Calculated properties

At the r²SCAN level, Rb2MnFeF6 (P4/mmm, no. 123) shows a largest on-site spin moment of 4.590 μB. According to GFN1-xTB (tight binding), InAlP2 (P-4m2, no. 115) (ε_[001] = +0.8%, uniaxial) has an E_strained − E_unstrained of 0.245 meV per atom and a σ (uniaxial, tension positive) of 0.413 GPa. In the lab, ZnSO4 (Pnma) shows a volume of 11.55 Å³/atom (diffraction). At the PBEsol level, zinc sulfate (F-43m, no. 216) shows a cell volume per atom of 20 Å³/atom. Measurements on LiTaO3 (R3c) find a smallest direct gap of 4.9 eV (298 K). At the HSE06@PBE level, LiTaO3 (Pnma) shows a theoretical direct gap E_g,dir of 4.491 eV. At the rev-vdW-DF2 level, SnWO5 (Pmma, no. 51) ((001) biaxial strain, ε = -0.8%) shows a cell volume per atom of 15 Å³/atom. At the PBE level, Ag3Sb (P-6m2, no. 187) ((0001) biaxial strain, ε = -1%) (remark: doubtful) shows an average DOS within approximately ±0.2 eV of the Fermi level of 0.326 states/eV per atom and an average v_F of 10.13 10⁵ m/s. At the SevenNet-l3i5 (machine-learned potential) level, Zr2Fe3Ga (P6_3/mmc, no. 194) ((10-10) biaxial strain, ε = +1.6%) shows an E_strained − E_unstrained of 4.689 meV per atom and a ⟨σ_∥⟩ (tension positive) of 3.075 GPa. At the SevenNet-l3i5 (machine-learned potential) level, Sc4CdSnC2 (P-6m2, no. 187) shows a heat of formation of -0.6 eV per atom. At the PBEsol level, Ta2Nb3As5 (C2/m, no. 12) (at 12 GPa) (remark: doubtful: the cells may differ in a second way, such as a distortion that only some of them made, so their differences needn't come from the stated change) shows a cell volume per atom of 16 Å³/atom. At the PBE level, B2 PdMn (+3% biaxial (110) strain at constant perpendicular cell length) shows a magnetization M of 0.0 μB per atom. At the MACE-MPA-0 (machine-learned potential) level, RuNi2Sn (Fm-3m) shows a frequency of the lowest Γ-point optical mode (negative values denote imaginary frequencies) of 116.2 cm-1. At the SevenNet-l3i5 (machine-learned potential) level, ScBN2 (C2/m, no. 12) shows a frequency of the lowest Γ-point optical mode (negative values denote imaginary frequencies) of -393.5 cm-1. According to MACE-MPA-0 (machine-learned potential), tin arsenide (R3m, no. 160) (using the BiAs cell parameters) (remark: doubtful: it relaxed to a cell whose proportions differ from the given one's by over 8%) has a frequency of the lowest Γ-point optical mode (negative values denote imaginary frequencies) of 141.8 cm-1. At the MACE-MPA-0 (machine-learned potential) level, In3PAsSb (Pm) shows a frequency of the lowest Γ-point optical mode (negative values denote imaginary frequencies) of 34.27 cm-1. According to PBEsol, HfZr2SiS8 (Pmm2) has a heat of formation of -1.0 eV per atom. At the LDA level, Li2NbBiO6 (R3, no. 146) shows a hole effective mass (harmonic mean over directions) of 1.992 m_0, an isotropic shear modulus μ (Hill approximation) of 33.18 GPa, a Hill-averaged Young's modulus of 87.35 GPa, an elastic tensor component C11 of 173.3 GPa and an elastic tensor component C12 of 89.63 GPa. At the PBEsol level, IrNiSi (Amm2, no. 38) shows a crystallographic density D_x of 12.24 g/cm^3, an average nearest-neighbor distance of 2.323 Å, a lattice parameter along the a axis of 3.510 Å, a unit-cell edge length b of 10.66 Å, a lattice constant c of 6.069 Å and a mean first-shell distance ⟨R⟩ for the Ir site of 2.582 Å. According to PBEsol, Hf2GeSiTe2 (P-4m2, no. 115) ((001) biaxial strain, ε = +3%) has a cell volume per atom of 20 Å³/atom. According to LDA, Cd2AsI (R3m, no. 160) (remark: doubtful: it includes the strain energy of another functional's geometry) has a heat of formation of -0.3 eV per atom. At the MACE-MPA-0 (machine-learned potential) level, Fe2Co4InSb (R-3m, no. 166) shows an isotropic shear modulus μ (Hill approximation) of 57.56 GPa, a Hill-averaged Young's modulus of 156.1 GPa, an elastic tensor component C11 of 301.4 GPa, an elastic tensor component C12 of 136.4 GPa, an elastic tensor component C13 of 105.8 GPa and an elastic tensor component C33 of 326.9 GPa. According to PET-MAD-S 1.6 (machine-learned potential), Zn6S2Se3Te (P3m1, no. 156) has a frequency of the lowest Γ-point optical mode (negative values denote imaginary frequencies) of 32.74 cm-1. According to PBE, niobium phosphide (I4_1md, no. 109) ((001) biaxial strain, ε = -0.8%) has an E_strained − E_unstrained of 2.345 meV per atom and a ⟨σ_∥⟩ (tension positive) of -2.962 GPa. At the SevenNet-0 (machine-learned potential) level, a sheet of molybdenum dioxide (both in-plane lattice constants changed by +1%) shows an E_strained − E_unstrained of 1.506 meV per atom and a mean normal membrane stress (tension positive) of 0.850 N/m. According to PBE, B2NP (P3m1) has a hole effective mass (harmonic mean over directions) of 0.327 m_0. When NiSi (Pnma) is measured, the volume is 12.10 Å³/atom (diffraction). According to GFN1-xTB (tight binding), B2 nickel monosilicide (Pm-3m, no. 221) has a cell volume per atom of 13 Å³/atom. According to PET-OMat-S (machine-learned potential), GaAl2P3 (I-4m2, no. 119) has a bulk modulus B_0 of 79 GPa. At the HSE06 level, MgZnSi2N4 (Pc) (+1.2% uniaxial strain along [010]) shows a theoretical energy band gap of 4.9 eV. At the MACE-MPA-0 (machine-learned potential) level, Hf2GeSiO8 (I-4, no. 82) shows an elastic tensor component C44 of 76.53 GPa, a polycrystalline Poisson's ratio ν (Hill average) of 0.311, a polycrystalline longitudinal sound velocity of 6.669 km s⁻¹, a v_t (polycrystal) of 3.494 km s⁻¹ and a θ_D^el of 535.5 K. At the r²SCAN level, NaAuC2N2 (R-3, no. 148) ((0001) biaxial strain, ε = +1%) (remark: doubtful) shows a hole effective mass (harmonic mean over directions) of 0.459 m_0. At the SevenNet-0 (machine-learned potential) level, Hf2CN (P4/mmm, no. 123) shows an elastic tensor component C44 of 107.0 GPa, a polycrystalline Poisson's ratio ν (Hill average) of 0.283, a polycrystalline longitudinal sound velocity of 5.712 km s⁻¹, a v_t (polycrystal) of 3.143 km s⁻¹ and a θ_D^el of 454.2 K. According to PET-OMAD-S (machine-learned potential), Hf4ZnSi (I422, no. 97) (ε_[110] = +2%, uniaxial) has an E_strained − E_unstrained of 3.214 meV per atom and a σ (uniaxial, tension positive) of 2.747 GPa. At the PBE level, Na6CrAs4 (P6_3mc, no. 186) shows a lattice parameter along the a axis of 9.320 Å and a lattice constant c of 7.255 Å.